DFT results

r2SCAN gives HfTi3N [Pm-3m] a density of 7.41 g/cm³, an atomisation energy per atom of 5.80 eV atom⁻¹ and an electronic DOS g(E_F) of 0.867 per eV per atom.
r²SCAN+rVV10 with HSE06 band edges predicts that a Tb(0001) contact to AlN(0001)A (remark: this method failed a lab check: a barrier's change between two metals on one substrate; 4f levels left out) has an n-SBH of 2.92 eV and a p-SBH of 2.72 eV.
r²SCAN+rVV10 predicts that DyRu2SiC [Cmcm] (partner: Cu(001)) has an adhesion energy per unit area on Cu(001) calculated with r2SCAN+rVV10 of 2.95 J m-2, an adhesion-to-cohesion ratio for contact with copper (001) at the r²SCAN-rVV10 level of 0.72 and a Cu(001) interface energy σ_int from r2SCAN+rVV10 of 1.18 J m-2.
r²SCAN+rVV10 predicts that a film of Li2Te(111) on Sm2O2Se(01-11) has a work of separation W_sep of 0.516 J m-2, a minimum interfacial distance of 1.94 Å and an interfacial dipole of -0.156 eV.
r²SCAN with HSE06 band edges gives a K contact on ZnS(110) (remark: this method failed a lab check: a barrier's change between two contacts on one III–V crystal; this method failed a lab check: a barrier's change between two nitrides or other such compounds on Si or Ge) an n-SBH of 0.0438 eV and a p-SBH of 3.31 eV.
r²SCAN+rVV10 predicts that a film of NaBr(100) on InP(100) has a work of separation W_sep of 0.511 J m-2, a minimum interfacial distance of 2.94 Å and an interfacial dipole of -1.03 eV.
r²SCAN+rVV10 gives a film of PbClF(001) on KSmS2(0001) a work of separation W_sep of 0.184 J m-2, a minimum interfacial distance of 3.29 Å and an interfacial dipole of 1.31 eV.
r²SCAN+rVV10 with HSE06 band edges gives a Nb4AlC3(0001) contact to MgS(100) (remark: this method failed a lab check: a barrier's change between two metals on one substrate) an n-SBH of 0.459 eV and a p-SBH of 3.38 eV.
r²SCAN+rVV10 gives a film of Ru(10-10) on SrBi2Ta2O9(110) (remark: this method failed a lab check: work of separation) a work of separation W_sep of 1.60 J m-2.
r²SCAN+rVV10 gives a film of CaMg2N2(0001) on 4H SiC(0001)A a minimum interfacial distance of 1.83 Å.
r²SCAN+rVV10 with HSE06 band edges gives the cubic ZnS(110)/Tm2O2S(01-11) heterojunction (remark: 4f levels left out) a ΔE_v (ZnS relative to Tm2O2S) of 0.449 eV and a ΔE_c (ZnS relative to Tm2O2S) of -0.279 eV.
r²SCAN+rVV10 gives a film of SrHfO3(010) on AgLaOS(102), lattice match 3 a work of separation W_sep of 1.50 J m-2, a minimum interfacial distance of 2.11 Å and an interfacial dipole of 0.373 eV.
HSE06 + spin-orbit coupling gives the Zn0.3125Cd0.6875Se/MgSe0.75Te0.25 heterojunction, pseudomorphic on Zn0.375Cd0.625Se(001) a ΔE_c (MgSe0.75Te0.25 relative to Zn0.3125Cd0.6875Se) of 1.10 eV, a ΔE_v (Zn0.3125Cd0.6875Se relative to MgSe0.75Te0.25) of 0.207 eV, a calculated energy gap of Zn0.3125Cd0.6875Se of 1.57 eV and a calculated energy gap of MgSe0.75Te0.25 of 2.87 eV.
r²SCAN+rVV10 gives a film of CuMnAs(110) on AlN(0001)A (remark: this method failed a lab check: work of separation) a work of separation W_sep of 2.09 J m-2.
r²SCAN+rVV10 gives I-42m Cu2ZnSiTe4(001) on P-3m1 CaMg2N2(0001) a work of separation W_sep of 0.846 J m-2, a minimum interfacial distance of 1.96 Å and an interfacial dipole of 1.24 eV.
r²SCAN+rVV10 with HSE06 band edges gives an YZn(100) contact to Cu2CdSnS4(001) (remark: this method failed a lab check: a barrier's change between two metals on one substrate) an n-SBH of 0.00355 eV and a p-SBH of 1.07 eV.
r2SCAN gives Mn2Fe3Si [P63/mmc] (partner: Zn(0001)) a W_adh with Zn(0001) (DFT, r²SCAN) of 3.60 J m-2.
PBEsol predicts that Y3CoNi2Al3 [P-62m] has a magnetization M of 0.0 Bohr magnetons per atom.
r2SCAN predicts that calcium ferrite-type CaAl2O4 [Pnma] has a volume of 9 A^3/atom. When CaAl2O4 (P21/c) is measured, the volume is 12.73 Å³/atom (diffraction).
HSE06 + spin-orbit coupling gives the In0.25Ga0.75N/In0.125Al0.875N heterojunction, pseudomorphic on GaN(10−10) (remark: this method failed a lab check: barrier for holes) a ΔE_v (In0.25Ga0.75N relative to In0.125Al0.875N) of 0.599 eV.
r²SCAN+rVV10 gives a film of TbMg(100) on InF3(10-14) (remark: this method failed a lab check: work of separation) a work of separation W_sep of 4.79 J m-2.
r2SCAN gives CaPdO3 [Pnma] a bulk modulus B of 168 GPa.
HSE06 + spin-orbit coupling predicts that the GaAs0.9375P0.0625/In0.5Al0.25Ga0.25P heterojunction, pseudomorphic on GaAs(001) has a ΔE_c (In0.5Al0.25Ga0.25P relative to GaAs0.9375P0.0625) of 0.269 eV, a ΔE_v (GaAs0.9375P0.0625 relative to In0.5Al0.25Ga0.25P) of 0.578 eV, a calculated energy gap of GaAs0.9375P0.0625 of 1.35 eV and a calculated energy gap of In0.5Al0.25Ga0.25P of 2.20 eV.
r²SCAN+rVV10 with HSE06 band edges predicts that the SrCl2(110)/CaO(100) heterojunction has a ΔE_v (SrCl2 relative to CaO) of -1.36 eV and a ΔE_c (SrCl2 relative to CaO) of -0.0212 eV.